Computed values

## ordered CsAlSe0.5S1.5 (space group Pm)
r2SCAN meta-GGA results
static ε_r: 7.0

## M'-LuTaO4 (space group P2/c), -2.4% biaxial strain in the (100) plane
r2SCAN meta-GGA results
static ε_r: 16.9
measured: unstrained LuTaO4 (M'-type fergusonite, P2/a, P2/c): static permittivity = 16.2 (ceramic, 300 K, infrared reflectivity fit)